Computed values

NbW2CN2 (P-6m2), (11-20) surface, 5.8 Å film / LDA / vacuum work function: 4.71 eV
CdZnTe2 (R3m), (11-20) surface, 8.9 Å film / SevenNet-l3i5+D3(BJ) (machine-learned potential) / surface energy per unit area: 0.35 J/m^2
L12 Fe3Ga / PBE / volume: 12.3 Å3/atom [experiment: volume 12.67 Å³/atom (diffraction)]
Cd2TeSe (P-4m2) / PBEsol0 (remark: doubtful: it includes the strain energy of another functional's geometry) / mixing enthalpy with respect to F-43m CdTe and F-43m CdSe: 15.28 meV per atom
CsRbO2 (Imm2, No. 44), (1 0 0) surface, 10.5 Å thick layer / r2SCAN / E_vac − E_CBM: 0.66 eV
GeSi4C5 (R3m, No. 160), bismuth-for-silicon substitution (Bi_{Si}) (site 2 of 4), 1/16 substitution / PBE / computed largest gap near EF: 1.425 eV / computed energy gap between occupied and unoccupied states: 0.000 eV
Fe3C (Pnma) / optB88-vdW / electronic density of states near the Fermi level (within about 0.4 eV): 0.956 states/eV per atom / DOS spin polarization near EF: -5.07 % / largest on-site spin moment: 1.812 μ_B
BaPbO3 (Imma, No. 74) / revPBE / computed bandgap: 0.24 eV
CaMgH4 (P21/m, No. 11), (1 0 0) surface, 11.5 Å thick layer / MACE-MPA-0 (machine-learned potential) / surface energy per unit area: 0.85 J/m^2
MgZnO2 (P3m1, No. 156), (11-20) surface, 9.8 Å thick layer / r2SCAN / surface energy per unit area: 1.34 J/m^2
Mg14HfSn (Amm2, No. 38), neutral magnesium vacancy defect (Vac_{Mg}) (site 7 of 7), 32-atom cell, μi = μi(pure element) / LDA (remark: doubtful: it includes the strain energy of another functional's geometry) / E_f: 1.29 eV
AgCu2Sn (Ama2, No. 40), (1 0 0) surface, 6.7 Å thick layer / PBE / vacuum work function: 4.46 eV